Simulation summary

When tetragonal WIr$_{2}$Cu (I4/mmm) is calculated with BLYP, the volume is 15.0 Å³ per atom.

We ran DFT-PBEsol on hexagonal W$_{4}$AuSnC$_{2}$ (P$\bar{6}$m2) and found that its volume is 14.2 Å³ per atom.

When tetragonal RuRh$_{4}$Al$_{5}$ (P4/mmm) is calculated with DFT-r2SCAN, the volume is 13.2 Å³ per atom.

We ran DFT-r2SCAN on hexagonal WAl (P6$_{3}$/mmc) and found that its volume is 15.4 Å³ per atom.

When MgGeSe2 (P-3m1) is calculated with PET-OMAD-S (machine-learned potential), the volume is 21.5 Å³ per atom.

We ran DFT-r2SCAN on monoclinic Ag$_{2}$In$_{2}$S$_{3}$Se (C2) and found that its volume is 25.4 Å³ per atom.

When orthorhombic AgTlSTe (I2$_{1}$2$_{1}$2$_{1}$) is calculated with DFT-r2SCAN, the volume is 30.0 Å³ per atom.

We ran GAM on Ga3AsSb2 (P3m1) (at 4 GPa) and found that its volume is 27.1 Å³ per atom.

We ran DFT-r2SCAN on triclinic CuAgZnSiSTe$_{3}$ (P1) and found that its volume is 25.7 Å³ per atom.

When tetragonal In$_{2}$SbBi (P$\bar{4}$m2) is calculated with PET-MAD-S 1.6+D3(BJ) (machine-learned potential), the volume is 36.0 Å³ per atom.

When WC-type TaN is calculated with TPSS, the volume is 10.9 Å³ per atom. Experimentally, it has a volume of 10.78 Å³/atom (diffraction).

We ran AM05 on rhombohedral Hg$_{2}$Zn$_{3}$S$_{3}$Se$_{2}$ (R3m) and found that its volume is 23.5 Å³ per atom.

We ran DFT-r2SCAN on rhombohedral Pd$_{3}$Cd (R$\bar{3}$m) and found that its volume is 15.9 Å³ per atom.

We ran PET-OMat-S (machine-learned potential) on orthorhombic Li$_{2}$RbPSe$_{2}$S$_{2}$ (Fmm2) and found that its volume is 24.8 Å³ per atom.

We ran DFT (LDA) on tetragonal MoZn$_{2}$Ga (P4/mmm) and found that its volume is 13.7 Å³ per atom.

When tetragonal Cu$_{2}$InAlS$_{4}$ (I$\bar{4}$2m) (-1.5% strain applied along the [001] axis) is calculated with DFT-r2SCAN, the volume is 19.6 Å³ per atom.

We ran vdW-DF3-opt2 on trigonal TiMoSSe$_{3}$ (P3m1) ((0001) plane strained biaxially by -0.8%) and found that its volume is 20.1 Å³ per atom.

We ran DFT-HSE06 on cubic Sr$_{2}$MnSO$_{6}$ (Fm$\bar{3}$m) (remark: not the ground state) and found that its volume is 11.1 Å³ per atom.

We ran DFT-PBEsol on Mg4ZnSSe4 (R3m) and found that its volume is 24.6 Å³ per atom.

When monoclinic CdHgSeTe (Pm) is calculated with DFT (LDA), the volume is 30.1 Å³ per atom.

We ran DFT-r2SCAN on tetragonal CrNi$_{3}$Zn$_{2}$ (P4/mmm) and found that its volume is 11.3 Å³ per atom.

We ran rVV10 on rhombohedral Hf$_{2}$NbSe$_{6}$ (R$\bar{3}$) and found that its volume is 24.6 Å³ per atom.

When NbCu2 (Immm) is calculated with DFT-r2SCAN, the volume is 13.7 Å³ per atom.

When monoclinic PtSSe (C2/m) ((100) plane strained biaxially by +1.2%) is calculated with r²SCAN+D3(BJ)-ATM+SOC, the volume is 21.8 Å³ per atom.

We ran HISS on tetragonal Li$_{2}$Cu$_{2}$TiS$_{4}$ (I$\bar{4}$2m) and found that its volume is 19.1 Å³ per atom.

We ran PBEsol+D3 on tetragonal Sr$_{2}$CaSbBrCl$_{2}$ (P4/mmm) and found that its volume is 32.9 Å³ per atom.

We ran DFT-r2SCAN on trigonal PdInNiSn$_{2}$ (P3m1) and found that its volume is 19.5 Å³ per atom.

We ran N12 on cubic PtIn$_{2}$ (Fm$\bar{3}$m) and found that its volume is 21.7 Å³ per atom. As measured, it has a volume of 21.48 Å³/atom (diffraction).

We ran DFT-r2SCAN on rhombohedral In$_{4}$Al$_{4}$NAs$_{7}$ (R3m) (external pressure of 3 GPa) and found that its volume is 22.9 Å³ per atom.

We ran DFT-r2SCAN on trigonal InGa$_{3}$PSb$_{3}$ (P3m1) (+1% strain applied along the [0001] axis) and found that its volume is 28.3 Å³ per atom.

We ran DFT-PBEsol on tetragonal BaLaV$_{2}$O$_{5}$ (P4/mmm) (remark: doubtful) and found that its volume is 12.5 Å³ per atom.

When monoclinic MgRuGe$_{2}$O$_{6}$ (C2/m) is calculated with MACE-MPA-0 (machine-learned potential), the volume is 11.3 Å³ per atom.